Calculated properties

Task: estimate the DFT (r2SCAN) result for Mo5Pd (P4/mmm).
Answer: near-Fermi-level density of states (DOS, window half-width ≈ 0.2 eV) 1.006 states/eV per atom

Q: What does DFT (r2SCAN) give for LaCoNb₂O₇Br (P4/mmm, No. 123)?
A: The net spin moment is 0.25 μ_B/atom.

Q: What does r²SCAN-L give for α-Ti (biaxial ε∥ = +0.5%, (11-20) plane)?
A: The average volume per atom is 17.4 Å³/atom.
As measured, unstrained Ti (P63/mmc) has a volume of 17.66 Å³/atom (diffraction).

Task: estimate the DFT (r2SCAN) result for MnB₂SiO₆ (R-3, No. 148) (remark: doubtful).
Answer: directionally averaged hole effective mass (harmonic mean) 5.182 m_0

Q: What does MACE-MPA-0 (machine-learned potential) give for rutile VO₂ (P4₂/mnm, No. 136) (+3% strain applied along the [110] axis)?
A: The average volume per atom is 10.5 Å³/atom.
When unstrained VO2 (P42/mnm) is measured, the volume is 9.77 Å³/atom (diffraction).

Task: estimate the DFT (r2SCAN) result for Co₄PdCu (P-6, No. 174) (lattice parameters set to Co₄NiCu values).
Answer: net spin moment 1.26 μ_B/atom

Task: estimate the DFT (r2SCAN) result for ScRhNiSn (F-43m, No. 216).
Answer: average volume per atom 15.9 Å³/atom

Task: estimate the SevenNet-0 (machine-learned potential) result for Ga4Al3N3As4 (Imm2).
Answer: ΔEf -0.30 eV/atom

Q: What does Stillinger-Weber (force field) give for Hg₂SSe (P3m1, No. 156)?
A: The average volume per atom is 26.6 Å³/atom.

Q: What does DFT (r2SCAN) give for Cu₂CdTiSe₄ (Fmm2, No. 42)?
A: The a-axis lattice constant is 8.157 Å, the length of lattice vector b is 8.165 Å, the c lattice constant is 11.21 Å, the theoretical density is 5.367 g/cm3 and the nearest-neighbor distance averaged over all atoms is 2.449 Å.

Task: estimate the DFT (PBEsol) result for Cd₃BeS₂Te₂ (Pm, No. 6) (biaxial ε∥ = -0.75%, (001) plane).
Answer: average electron effective mass 0.12 m_0

Q: What does MACE-MPA-0 (machine-learned potential) give for MnFe₂Si (Fm-3m, No. 225) (biaxial ε∥ = -1.5%, (001) plane)?
A: The strain energy is 4.361 meV/atom and the average in-plane normal stress (+ tensile, − compressive) is -4.262 GPa.

Q: What does PET-MAD-S 1.6 (machine-learned potential) give for SrLa₂Al₂Ge₄ (P-1, No. 2) (P-1-type ordering)?
A: The isotropic aggregate VS is 2.342 km s⁻¹ and the ΘD (elastic) is 271.4 K.

Q: What does MACE-MPA-0 (machine-learned potential) give for Hf2Al (Cmcm)?
A: The average volume per atom is 19.9 Å³/atom.

Task: estimate the DFT (PBEsol) result for Sc₆Ni₂Ru₃ (Immm, No. 71).
Answer: ΘD (elastic) 359.1 K

Task: estimate the r²SCAN+rVV10 result for Mn4FeRu3Ni4Ga4 (P-43m) (-0.75% uniaxial strain along [111]).
Answer: net spin moment 1.03 μ_B/atom